dissociation of HfF2(NH2)⁻ into HfF(NH2) and F⁻ in the gas phase | ωB97M-V//ωB97X-D3(BJ) (remark: not checked against measurements; the spin-orbit correction may lower a closed shell slightly too much) | dissociation energy at 0 K 4.10 eV
an isolated pair of neutral Zn and Te atoms, lowest electronic state found, relative to the separate atoms | scalar-relativistic LDA (remark: not checked against measurements) | interaction energy (0.7 Å apart) 730.1 eV | interaction energy (0.8 Å apart) 444.0 eV | interaction energy (0.9 Å apart) 268.8 eV | interaction energy (1 Å apart) 163.1 eV | interaction energy (1.1 Å apart) 100.4 eV | interaction energy (1.2 Å apart) 62.67 eV
an isolated pair of neutral Ca and Tc atoms, lowest electronic state found, head-on collision, by centre-of-mass energy | scalar-relativistic MP2 (remark: not checked against measurements; less sure, as one determinant describes the pair poorly; far from CCSD(T), as second order isn't enough) | distance of closest approach (at 3 eV) 1.735 Å
gas-phase dissociation BMe2(NCO)⁺ → BMe(NCO) + CH3⁺ | ωB97M-V//ωB97X-D3(BJ) (remark: not checked against measurements) | dissociation energy at 0 K 4.27 eV
gas-phase dissociative electron attachment e⁻ + TeCl(NMe2) → Te(NMe2)⁻ + Cl | ωB97M-V//ωB97X-D3(BJ) (remark: not checked against measurements) | thermochemical threshold energy at 0 K 1.13 eV
amorphous In-Ga-Zn-O (In:Ga:Zn = 2:2:1), 14 Zn atoms, defect-free, quenched sample 4 | r2SCAN with semicore states (remark: such values missed their lab check; a learned potential made the glass) | mean size of the quadrupole coupling C_Q of ⁶⁷Zn (over all) 18.4 MHz | mean size of the quadrupole coupling C_Q of ⁶⁷Zn (over the 8 bonded to 4 O) 18.6 MHz | mean size of the quadrupole coupling C_Q of ⁶⁷Zn (over the 6 bonded to 5 O) 18.2 MHz
gas-phase reaction HfI4 + Si(OH)3(Si(OH)3) → Hf(Si(OH)3)I3 + SiI(OH)3, second reactant: a molecular model of an oxygen vacancy, which is an Si-Si bond; surface modeled: silica | PW6B95-D3(BJ)//ωB97X-D3(BJ) (remark: not checked against measurements; the saddle lies below the separated products; another of the model's groups binds in the highest saddle, which may lie too low) | activation enthalpy at 298 K (from separated reactants, singlet path) 35.9 kJ/mol
a shorted capacitor of wurtzite Al0.67Sc0.33N (0001) between Ti-ended TiN(111) electrodes, 8 cation planes thick, ordered alloy with zigzag chains of the rarer cation, rock-salt TiN strained to fit the film, abrupt single-domain model, with 1/3 N removed for each outermost cation at its top interface, polarized toward the top interface | r2SCAN+rVV10 (remark: not checked against measurements; the electrode is strained by up to 5.6%; includes any change in the interface's reconstruction) | energy change from the stoichiometric interface (relative to N2 at 0 K, uncorrected) 3.48 eV per N removed
F_O defect in a-In-Ga-Zn-O with a cation ratio of In:Ga:Zn = 3:2:1, at an O site originally bonded to Ga at 1.84 Å, In at 2.08 Å, In at 2.11 Å, Fermi level at the conduction band minimum, against ½F2 and ½O2 | HSE (remark: a learned potential made the glass; not checked against measurements; one site in one model; includes a lasting rearrangement of the glass) | formation energy (charge -1) 0.93 eV
the aqueous equilibrium [AuCl(H2O)3]²⁺ + Cl⁻ ⇌ [AuCl2(H2O)2]⁺ + H2O | ωB97M-V/SMD//B3LYP-D4 with 12 explicit outer waters plus a DLPNO-CCSD(T) correction found without them (remark: the same calculation in ωB97M-V/SMD missed its lab check; the method's mean absolute error on like measurements is 2.3 log units) | log10 of the binding constant at 25 °C 10.1
O dangling bond (backed by one Si) near the interface of SiO2 on Si(001), 3.8 Å into the amorphous SiO2 from interface 1, total charge 0, reaction: O-H → bare O + H on a nearby anion | HSE06 + transition-state theory with a kT/h prefactor (remark: one path at one site in one model; a route with other bond changes is lower; not checked against measurements) | log10 of the zero-point-corrected forward rate per second (at 125 °C) -18.7 | log10 of the zero-point-corrected forward rate per second (at 400 °C) -5.6
Ga2O3 with an amorphous structure, H atom (nearest O at 1.005 and 2.96 Å; its O has Ga at 1.89 Å (which has 4 O), Ga at 2.05 Å (5 O)) at interstitial H (charge 0; as a hydroxyl; nearest metals Ga at 2.1 Å, Ga at 2.4 Å, Ga at 2.6 Å, Ga at 2.9 Å and Ga at 3.4 Å) | r²SCAN (remark: a learned potential made the glass; this form is never the stable one in HSE06) | net s spin on the atom (in its PAW sphere) 0.000 electrons
process RhF(CO)3(g) + e⁻ → Rh(CO)3(g) + F⁺(g) + 2e⁻ | CCSD(T)//ωB97X-D3(BJ) (remark: not checked against measurements) | thermochemical threshold energy at 0 K 21.69 eV
electron-attachment-induced fragmentation of vapor-phase WH3 into WH2⁻ and neutral H | B2GP-PLYP-D3(BJ)//ωB97X-D3(BJ) (remark: not checked against measurements) | thermochemical threshold energy at 0 K 2.22 eV
gaseous Ga(iPr), name: isopropylgallium | ωB97M-V//ωB97X-D3(BJ) | vertical ionization energy 7.36 eV
isolated HfO2(010) slab of 2 cation layers cleaved from the bulk polar orthorhombic Pmn21 phase, indexed on a 3.4 × 5.1 × 3.8 Å cell, bare | one-shot HSE06 on r2SCAN+rVV10 orbitals and geometries (remark: this method missed its lab check; the k-mesh can miss a band edge) | ionisation energy (from the bulk band edge, mean of both faces) 8.57 eV
InF3(01-12), reaction In* + 3 F* + H(Me2amd)(g) → In vacancy + InF2(Me2amd)(g) + HF(g) (Me2amd = N,N'-dimethylacetamidinate) at a top In atom (originally bonded to 6 F), 1.17 nm² cell | rev-vdW-DF2//r2SCAN+rVV10 (remark: r2SCAN+rVV10 missed its lab check on which materials etch) | overall reaction energy per atom removed 3.59 eV
hydroxyl-covered (0001) face of alpha-Al2O3 with 15.3 bridged OH groups/nm², band of the antisymmetric Mo-F stretch of F bonded to Mo (mixed with the bend of OH bonded to two Al; 2 modes per cell) at the reacting site before the step O-H* + O-MoF5* → (O)2MoF4* + HF (earlier: MoF6 binds at O-H and loses F as HF), 1.4 nm² cell | rev-vdW-DF2 (remark: such values missed their lab check in r2SCAN+rVV10; less sure, as it couples to atoms that were held) | harmonic wavenumber (intensity-weighted mean) 598 cm-1
hafnium nitride (HfN) (Fm-3m) | r²SCAN | lattice constant a 4.523 Å [experiment: a = 4.52 Å (experimental value quoted from Structure Reports)]
interstitial O near the Si4O5N2/Si(001) interface, 0.9 Å into the Si from interface 2, bonded to 2 Si at charge 0, Fermi level at the VBM of Si, against O2 molecules | HISS (remark: one site in one model; not checked against measurements) | formation energy (charge 0) -4.62 eV
the gas-phase dissociative electron attachment e⁻ + AsH2(vinyl) → AsH2⁻ + C2H3 | PBE0-D3(BJ)//ωB97X-D3(BJ) (remark: not checked against measurements) | thermochemical threshold energy at 0 K 1.82 eV
(111) surface of TiN with a full oxygen overlayer where the next nitrogen layer would lie and hydrogen on every third oxygen atom, Cl atom (bonded to Ti of the surface) of reacted ClF3 (split into Cl (on Ti), 2 × F (on Ti) and HF (with H from the slab, with no bond to the surface)), coverage 1.08 per nm² | r2SCAN ΔSCF on r2SCAN+rVV10 geometries (remark: its lab check passed, but had no case like this; an idealized termination; other products may be lower) | core-level Cl 2p3/2 binding energy (from the Fermi level, calibrated to one measured line) 197.81 eV
gas-phase bond fission of MoF2(OH) yielding MoF(OH) + F | ωB97M-V//ωB97X-D3(BJ) (remark: not checked against measurements) | bond dissociation energy at 0 K 5.51 eV
uncovered (110) face of tungsten, Mo atom (in C8H22MoN4; bonded to H and 4 N, and to 2 W of the surface) of reacted Mo(NMe2)4 (split into C8H22MoN4 (on W) and 2 × H (on W)), coverage 0.88 per nm² | PBEsol ΔSCF on r2SCAN+rVV10 geometries (remark: its lab check passed, but had no case like this; its calibration, in a metal, may not carry over; other products may be lower; less sure for a transition metal in a compound) | core-level Mo 3d5/2 binding energy (from the Fermi level, calibrated to one measured line) 228.04 eV
a Ge dangling bond (backed by three Ge) near the interface of Al2O3 on Ge(001), 0.7 Å into the Ge from interface 1, the upper (001) face of Ge against Al2O3, total charge +1, reaction: among the atoms of Ge-H + H in a bond of the channel, a step that breaks Ge-Ge, Ge-H, Ge-O and Ge-H and forms Ge-Ge, Ge-O and O-H | HSE (remark: one path at one site in one model; an end point may not be fully relaxed; the start is hardly a minimum; the path dips below its end; not checked against measurements) | reaction energy (final less initial state) -1.82 eV
aqueous reaction of water with Si(NHSiH3)3-NH2 (a model cluster for silicon nitride) that breaks the Si–N bond with the help of H2PO4⁻, 3 further explicit waters, etchant at 1 mol/L, associative path | PBE0-D3(BJ)/SMD//B3LYP-D4 (remark: this method missed its lab check; ωB97M-V's Si-N barriers are far below those from measured etch rates) | Gibbs energy barrier at 25 °C (largest rise from the reactants or any minimum reached first, even off the path) 49.7 kJ/mol | log10 of the Eyring rate per bond in s⁻¹ (25 °C, 1 mol/L of etchant) 4.1
amorphous In-Ga-Zn-O (In:Ga:Zn = 1:2:1), O atom (bonded to 1 In and 2 Ga at 1.86 to 2.16 Å) (the higher in coupling of 2 such), defect-free, quenched sample 4 | r²SCAN (remark: such values missed their lab check; a learned potential made the glass) | quadrupole coupling C_Q of ¹⁷O 5.87 MHz | field-gradient asymmetry η 0.40
La/F co-substituted polar orthorhombic HfO2, La at 6.25% of the cation sublattice and F at 3.12% of the anion sublattice, stress-free, one quasi-random Hf30La2O62F2 cell, uniform polarization reversal with oxygen crossing the cation planes, through Pbcm | GGA-PBEsol (remark: not checked against measurements) | switching barrier 165.6 meV per formula unit | energy of the reversed state relative to the start, with the dopants left in place 6.2 meV per formula unit | spontaneous polarization (half the charge switched along c) 67.4 μC/cm²
SiH3OC(CH3)(CHC(CH3)(O)) on the Ni/Si termination of NiSi(111) | RPBE//rev-vdW-DF2 (remark: the same calculation in rev-vdW-DF2 missed its lab check; a lower, chelated state may have been missed) | adsorption energy (negative if bound) -0.35 eV | formation energy (against CH4(g), H2O(g), SiH4(g) and H2(g)) 5.85 eV
gallium nitride (GaN), substitutional germanium on the nitrogen site, net spin 0 μB at charge +5 and 1 μB at charge +4, in a metastable form at charge +5 | DD-r2SCAN (remark: it has rearranged away from the named sites; the same atoms are lower as another defect; one charge is never the lowest (negative U); an unsure charge correction; such barriers missed their lab check, and real ones can be far lower) | classical capture barrier from the configuration-coordinate curves (hole capture at charge +4) 0.12 eV | Marcus capture barrier (hole capture at charge +4) 0.12 eV
surface dissociation step CH2CNHC* + * → CH2CNC* + H* on Co/Si-terminated CoSi(100) | r2SCAN+rVV10//rev-vdW-DF2 (remark: the same calculation in rev-vdW-DF2 missed its lab check; the slab's lower magnetic state isn't used) | activation barrier from the adsorbed reactant 1.51 eV
fragmentation of gaseous W(CO)4(PF3) into W(CO)4 and PF3⁻ upon electron capture | PBE0-D3(BJ)//ωB97X-D3(BJ) (remark: not checked against measurements) | thermochemical threshold energy at 0 K 2.05 eV